DFT results

Crystal  Space group  Case  experiment  Functional  Result
CuGaAl2O5  Pmmm  -  -  DFT-r2SCAN  net magnetization 0.0 μ_B/atom
tetragonal Nb3Ag5  P4/mmm  -  -  DFT-r2SCAN  E_f 0.1 eV per atom
Cr3FeNiSiC  F-43m  -  -  DFT-r2SCAN  average volume per atom 11 Å^3/atom
Al2Ge2O7  P2/m  (103) surface  -  DFT-r2SCAN  γ_surf 1.2 J/m²
(210) monoclinic Zr4V3CrAs4 surface  Pm  -  -  DFT-PBEsol  γ_surf 1.8 J/m²
tetragonal FeGaN2  I-42d  -  -  DFT-r2SCAN  shear modulus μ 80 GPa; elastic modulus 210 GPa
hexagonal AlSn3Sb3  P63/mmc  -  -  r2SCAN+rVV10  net magnetization 0.0 μ_B/atom
tetragonal Ti2Mn2H  P4/mmm  -  -  DFT-r2SCAN  net magnetization 0.0 μ_B/atom
hexagonal CoTiW2S6  P-6m2  -  -  r2SCAN+rVV10  mass per unit volume 6.79 g/cm3; energy relative to the most stable decomposition products 53 meV per atom; E_coh 5.49 eV per atom; DOS at the Fermi level 0.23 per eV per atom
CrRu3Si4  R3  double counting: fixed, bands: pbesol, kelvin: 600  -  PBEsol+DMFT at 600 K with a fixed double counting, paramagnetic  DMFT bandgap E_g in the PM phase 0.0 eV; m*/m_band (DMFT) 2.19; Sommerfeld constant per formula unit calculated within DMFT 36.3 mJ/(mol K²); DMFT persistent local moment 1.40 μB; DMFT local moment μ_loc (instantaneous) 2.32 μB
orthorhombic Nb11B2N5  Pmn21  -  -  DFT-PBEsol  mass per unit volume 8.20 g/cm3; energy relative to the most stable decomposition products 57 meV per atom; DOS at the Fermi level 0.46 per eV per atom
tetragonal Li4Cu9AlAs2Cl2  P4mm  -  -  DFT-r2SCAN  shear modulus μ 36 GPa; elastic modulus 92 GPa
trigonal W2NiCu  P-3  -  -  DFT-r2SCAN  average volume per atom 14 Å^3/atom
FeAlRh2O6  P-6m2  -  -  r2SCAN+U  net magnetization 0.0 μ_B/atom
tetragonal GaGeRuO6  P42nm  -  -  DFT-HSE06  calculated direct band gap 1.78 eV
tetragonal Lu2O3 (lutetium oxide)  P42/nmc  -  Lu2O3 (Ia-3): band gap 5.5 eV (optical edge)  r2SCAN+rVV10  calculated direct band gap 3.10 eV
MgGa2TiO6  R-3  -  -  DFT-r2SCAN  mass per unit volume 5.14 g/cm3; energy relative to the most stable decomposition products 32 meV per atom; E_coh 5.55 eV per atom
TiSn3  Cmce  no spin  -  DFT-r2SCAN  average volume per atom 25 Å^3/atom
orthorhombic YPtGe  Pmmn  -  -  DFT-r2SCAN  average volume per atom 19 Å^3/atom
orthorhombic CrMoN2  Pmn21  -  -  DFT-r2SCAN  largest site-resolved magnetic moment 2.18 μB; volume magnetization μ_0M 0.00 T
(10-11) trigonal ZrSi2O6 surface  P-31m  -  -  DFT-r2SCAN  valence band maximum below the vacuum level 7.2 eV
rhombohedral ScHfPt6  R-3m  -  -  the RPA on formation and cohesion (on r2SCAN's orbitals)  compound formation energy from RPA total energies -1.11 eV per atom; cohesive energy in the random-phase approximation 6.58 eV per atom
Cu3GeSi2O9  Pmma  -  -  r2SCAN+U  largest site-resolved magnetic moment 0.74 μB; volume magnetization μ_0M 0.00 T; energy by which FM order is favored over the best competing order -9 meV per magnetic atom
Ca2Nd2Cu3O8  I4/mmm  -  -  DFT-r2SCAN  E_f -2.4 eV per atom